Calculations on AgGaCl3Br (P1) with DFT (r2SCAN) yield a V/N of 30.0 Å^3/atom.
Calculations on NaZn4As3 (R-3m) with hybrid DFT (HSE06) (remark: doubtful) yield a computed band gap E_g of 0.68 eV.
Calculations on Zn3HgSSe2Te (Pmm2) with DFT (r2SCAN) yield a hole eff. mass (directional harmonic avg.) of 0.218 m_e, a maximum zone-centre vibrational frequency of the computational cell of 307.1 cm⁻¹ and a mixing enthalpy with respect to Pmm2 Hg4SSe2Te and Pmm2 Zn4SSe2Te of 13.06 meV atom⁻¹.
Calculations on Mg2ZnCdTe4 (Pm) (+2.4% biaxial strain in the (001) plane) with DFT (r2SCAN) (remark: without LO-TO splitting) yield a highest Γ-point phonon frequency of 250 cm⁻¹.
With DFT (r2SCAN), we obtain for PtAg2Cu3 (P2/m) an average distance from the Pt site to its 12 nearest neighbors of 2.730 angstrom.
Experiment gives CdIn2Te4 (I-4) at ambient pressure a smallest direct gap of 1.25 eV (293 K, unpolarized, optical absorption). Calculations on defect chalcopyrite cadmium indium telluride (at p = 4 GPa) with PBEsol+D3 yield a computed minimum direct band gap of 0.837 eV.
Calculations on VWCuPt (Pmmm) with PET-OMat-S (machine-learned potential) yield a compression modulus of 220 GPa.
In experiments on CuO (monoclinic (tenorite), C2/c), the highest zone-centre phonon is 625 cm⁻¹ (powder, 300 K, Raman spectroscopy). Calculations on cupric oxide (P3m1) with PET-MAD-S 1.6 (machine-learned potential) (remark: without LO-TO splitting) yield a highest Γ-point phonon frequency of 449 cm⁻¹.
Calculations on Cd2Mg2S3Se (Pmm2) (at 1 GPa) with sX-LDA yield a computed band gap E_g of 2.38 eV.
With TASK, we obtain for half-Heusler NbIrSn an electron effective mass m* of 0.26 m_e.
Calculations on SrRuIrSi2 (I-4m2) with DFT (r2SCAN) yield a resistivity ρ at 300 K of 21.6 μΩ·cm.
Calculations on MgZnO2 (P-6m2) (+2% (10-10) biaxial strain) with DFT-PBEsol yield a V/N of 11.3 Å^3/atom.
With hybrid DFT (HSE06), we obtain for RhMn (R-3m) (remark: not the ground state; doubtful) a density of states N(E) averaged over approximately E_F ± 0.2 eV of 0.779 states/eV per atom and an average Fermi velocity of 4.875 10⁵ m/s.
Calculations on ScAgF4 (P4/mmm) with DFT-PBEsol (remark: doubtful) yield a hole eff. mass (directional harmonic avg.) of 4.188 m_e.
With DFT (r2SCAN), we obtain for NbSbP2O10 (P4mm) a theoretical density of 4.441 g/cm³, a mean NN distance of 1.626 angstrom, a lattice parameter along the a axis of 6.441 angstrom, a length of lattice vector c of 3.935 angstrom, a mean separation ⟨d⟩ between niobium and its 5 closest neighbors of 1.939 angstrom and a mean separation ⟨d⟩ between antimony and its 5 closest neighbors of 1.976 angstrom.
Calculations on AlB4N5 (I-4m2) (at p = 2.5 GPa) with DFT (r2SCAN) yield a V/N of 6.6 Å^3/atom.
With hybrid DFT (HSE06), we obtain for NiCuAg3 (Cm) a computed band gap E_g of 0.00 eV.
With DFT (LDA), we obtain for Na2MoBr6 (R-3) (-3% uniaxial strain parallel to [11-20]) a density of states N(E) averaged over approximately E_F ± 0.2 eV of 0.612 states/eV per atom, a spin polarization ratio near the Fermi energy of 100 % and a maximum spin magnetic moment on a single atom of 1.665 μ_B.
Calculations on Sc4AsS3 (I4/mmm) with hybrid DFT (HSE06) yield an E_form of -1.94 eV/atom.
Calculations on AlAsO4 (P3121) (+0.75% biaxial strain in the (0001) plane) with PET-OMat-S (machine-learned potential) yield a frequency of the lowest Γ-point optical mode (negative values denote imaginary frequencies) of 51.09 cm⁻¹.
Calculations on IrCuAl3 (I4mm) with hybrid DFT (HSE06) yield a compression modulus of 142 GPa.
Calculations on VAl (Cmcm) with rSCAN (remark: doubtful: it includes the strain energy of another functional's geometry) yield an E − E(Cmmm) of 110.5 meV atom⁻¹.
With HSEsol, we obtain for FeAsTe (P21/c) a computed band gap E_g of 1.65 eV.
Calculations on CoInSi (P21/m) (+2% biaxial strain in the (010) plane) with DFT-PBEsol yield a frequency of the lowest Γ-point optical mode (negative values denote imaginary frequencies) of 103.9 cm⁻¹.
Calculations on TiZrZn2 (Fm-3m) (lattice parameters set to HfZrZn2 values) with hybrid DFT (HSE06) yield a computed band gap E_g of 0.00 eV.
In experiments on CaAl2O4 (P21/c), the refractive index is 1.643 (at 589 nm). With DFT-PBEsol, we obtain for calcium ferrite-type CaAl2O4 (Pnma) a frequency of the lowest Γ-point optical mode (negative values denote imaginary frequencies) of 143.2 cm⁻¹, a mean electronic dielectric constant ε_∞ of 3.604 and an orientationally averaged refractive index in the long-wavelength limit of 1.898.
With PBEsol+D3(BJ)-ATM+SOC, we obtain for Al4P2AsSb (Pmm2) a V/N of 22.4 Å^3/atom.
Calculations on CsRbNa2BrCl3 (Cm) with DFT (r2SCAN) (remark: doubtful) yield a hole eff. mass (directional harmonic avg.) of 1.639 m_e.
Calculations on CdZr2N (R-3m) with DFT-PBEsol yield an E_form of -1.08 eV/atom.
Calculations on LuNi4Sn (Cmmm) with DFT-PBEsol yield a frequency of the lowest Γ-point optical mode (negative values denote imaginary frequencies) of 65.46 cm⁻¹.
With DFT-PBEsol, we obtain for BaMg3Se4 (P63/mmc) a computed band gap E_g of 1.60 eV.
Experiment gives unstrained LiInTe2 (chalcopyrite, I-42d) a band gap of 1.46 eV. With MS1, we obtain for LiInTe2 (P-3m1) (+1.5% uniaxial strain along [11-20], other dimensions held) a computed minimum direct band gap of 1.099 eV.